crystal & symmetry & system & functional & remark & result & experiment \\
\hline
C$_{14}$H$_{10}$P$_4$ & P-1, #2 & - & r2SCAN+D4 & doubtful: it includes the strain energy of another functional's geometry & E$_{form}$ 0.08 eV/atom & - \\
Pb$_3$AsO$_4$F$_3$ & P1, #1 & - & PBEsol & - & atomic volume 18.7 A^3/atom & - \\
BaLaFeRuO6 & I-4 & - & PBEsol & doubtful: a missing or small moment may come from starting with too little spin, or none & atomic volume 12.2 A^3/atom & - \\
ordered In$_{0.4}$Al$_{0.6}$As$_{0.2}$P$_{0.8}$ & R3m, #160 & -1.6% (0001) biaxial strain & r²SCAN & - & atomic volume 22.5 A^3/atom & - \\
beta-BaB$_2$O$_4$ & - & +2% [0001] uniaxial strain & r²SCAN & - & calculated E$_g$ 5.38 eV & unstrained BaB2O4 (β, R3c): band gap 6.24 eV (single crystal, 298 K, indirect, optical absorption edge) \\
Fe$_{10}$CoPt & P-1, #2 & - & PBEsol & - & net spin moment 2.29 μB/atom & - \\
Ti2HfVN4 & R3m & +1.5% biaxial strain in the (0001) plane & MACE-MPA-0 (machine-learned potential) & - & atomic volume 10.1 A^3/atom & - \\
RbLiCrO$_4$ & P6$_3$, #173 & - & B1WC & - & atomic volume 16.3 A^3/atom & volume 16.92 Å³/atom (diffraction) \\
Ca$_8$Pd$_6$CuAg & Fmm2, #42 & -4.5% (100) biaxial strain & vdW-DF & - & average DOS within approximately ±0.4 eV of the Fermi level 0.397 states/eV per atom & - \\
W17O47 & P2/m & - & LDA & - & average DOS within approximately ±0.4 eV of the Fermi level 0.216 states/eV per atom & - \\
RhTeBr & P3m1, #156 & - & vdW-DF2 & - & lowest optical-branch frequency at the BZ center (negative for an imaginary mode) 92.64 cm-1 & - \\
NiCu$_4$Al$_2$ & I4mm, #107 & - & r²SCAN & doubtful: the cells may differ in a second way, such as a distortion that only some of them made, so their differences needn't come from the stated change & average DOS within approximately ±0.2 eV of the Fermi level 0.370 states/eV per atom & - \\
Ti$_3$Ni$_2$Zn & P4/mmm, #123 & shear strain of +2.25% between the [001] and [110] directions & r²SCAN & - & average nearest-neighbor distance 2.577 Å; shortest Ni–X distance (X in the first shell) 2.551 Å; d$_{max}$ from Ni to its first coordination shell 3.111 Å & - \\
C$_7$H$_5$Cl$_2$NO$_2$ & P-1, #2 & - & RS-DDH & - & calculated E$_g$^dir 5.110 eV & - \\
GeAs$_4$STe$_6$ & P-3m1, #164 & - & LDA (VWN) & - & reciprocal of the direction-averaged inverse hole effective mass 0.205 m₀ & - \\
Fe$_6$CoPt$_2$Ni$_3$ & P4mm, #99 & - & PET-OMat-S (machine-learned potential) & - & Hill-averaged shear modulus G$_H$ 83.26 GPa; polycrystalline Young's modulus (Hill) 215.9 GPa; elastic modulus C$_{11}$ 307.3 GPa; elastic modulus C$_{12}$ 60.94 GPa; elastic modulus C$_{13}$ 153.5 GPa; elastic modulus C$_{33}$ 242.2 GPa & - \\